First-principles data

SnGe2Si3N8 (Pm) by PET-OMat-S (machine-learned potential) -> average volume per atom 12.3 Å³/atom
body-centered cubic K by PET-OMAD-S (machine-learned potential) -> average volume per atom 70.5 Å³/atom [experimental value: volume 71.77 Å³/atom (66 K, diffraction)]
GeSi5C6 (P31m) by DFT (PBEsol) -> average volume per atom 10.6 Å³/atom
CaCO3 (R-3c), at 5 GPa by MACE-MPA-0 (machine-learned potential) -> average volume per atom 11.9 Å³/atom [experimental value: CaCO3 (R-3c) at ambient pressure: volume 12.27 Å³/atom (diffraction)]
SnSi3O8 (Cmmm), +2.4% uniaxial strain along [100] by PET-MAD-S 1.6 (machine-learned potential) -> average volume per atom 9.0 Å³/atom
Co3Pd2Ge2Si3 (Cmmm) by PET-OMat-S (machine-learned potential) -> average volume per atom 13.7 Å³/atom
Ti3Ta3C4Si2 (P3m1), +1.5% biaxial strain in the (10-10) plane by SevenNet-0 (machine-learned potential) -> average volume per atom 12.8 Å³/atom
CaSrBi (Imm2) by DFT (PBEsol) -> average volume per atom 35.1 Å³/atom
NbTi (Pm-3m) by DFT (LDA) -> average volume per atom 16.4 Å³/atom
Sn (Pm-3m) by PBEsol+D3(BJ) -> average volume per atom 26.6 Å³/atom [experimental value: Sn (I41/amd): volume 27.05 Å³/atom (diffraction)]
zinc-blende GaBi (F-43m) by PET-MAD-S 1.6 (machine-learned potential) -> average volume per atom 32.1 Å³/atom
Hf2NS (P4/mmm) by PET-OMAD-S (machine-learned potential) -> average volume per atom 14.1 Å³/atom
SiC (Pmma) by DFT (r2SCAN) -> average volume per atom 10.6 Å³/atom [experimental value: SiC (R3m): volume 10.33 Å³/atom (diffraction)]
ferroelectric LiNbO3 (R3c), +1.2% biaxial strain in the (11-20) plane by DFT (PBE) -> average volume per atom 11.1 Å³/atom [experimental value: unstrained LiNbO3 (R3c): volume 10.62 Å³/atom (293 K, diffraction)]
Al2B4N5P (Cm), at 1 GPa by rVV10 -> average volume per atom 12.1 Å³/atom
Pt2CuAl (P4/mmm), +3% uniaxial strain along [110] by EAM (force field) (remark: doubtful: it relaxed to a cell whose proportions differ from the given one's by over 8%) -> average volume per atom 14.1 Å³/atom
Mo3ReS6Se2 (P3m1) by PBE+D3(BJ) -> average volume per atom 17.7 Å³/atom
Ca2ZrTiO6 (P4/mmm) by DFT (PBEsol) -> average volume per atom 12.6 Å³/atom
AlBNSb (Pmm2), at 4.5 GPa by PBE+D3(BJ) -> average volume per atom 14.4 Å³/atom
t-ZrO2, -1% biaxial strain in the (001) plane by rigid-ion Morse (force field) (remark: doubtful) -> average volume per atom 10.8 Å³/atom [experimental value: unstrained ZrO2 (P42/nmc): volume 11.13 Å³/atom (diffraction)]
HfNbSiGe (Pmm2) by PET-OMAD-S (machine-learned potential) -> average volume per atom 17.0 Å³/atom
rutile SnO2 (P42/mnm) by RPBE -> average volume per atom 13.3 Å³/atom [experimental value: volume 11.91 Å³/atom (diffraction)]
ZrTi2Zn2Sn2 (Fmmm), -1% biaxial strain in the (010) plane by DFT (LDA) -> average volume per atom 17.2 Å³/atom
LaLuO3 (P21/m), +2% biaxial strain in the (001) plane by MACE-MPA-0 (machine-learned potential) -> average volume per atom 14.8 Å³/atom
Ru by EAM (force field) -> average volume per atom 13.6 Å³/atom [experimental value: volume 13.55 Å³/atom (diffraction)]
Y3Ni4Ge6 (P21/m) by DFT (PBE) -> average volume per atom 17.1 Å³/atom
Ge, at 1.5 GPa by DFT (PBE) -> average volume per atom 23.6 Å³/atom [experimental value: Ge (Fd-3m) at ambient pressure: volume 22.64 Å³/atom (298 K, diffraction)]
Cd3Mg4O7 (Imm2) by SevenNet-0 (machine-learned potential) -> average volume per atom 14.2 Å³/atom
NbV3Si4 (Pmmm) by DFT (PBEsol) -> average volume per atom 13.3 Å³/atom
GaVC2 (P3m1) by MACE-MPA-0+D3(BJ) (machine-learned potential) -> average volume per atom 11.7 Å³/atom
C15 Au2Pb by DFT (r2SCAN) -> average volume per atom 21.7 Å³/atom [experimental value: volume 20.75 Å³/atom (diffraction)]
InGaCuO4 (R3m) by CHGNet 0.3.0 (machine-learned potential) -> average volume per atom 12.0 Å³/atom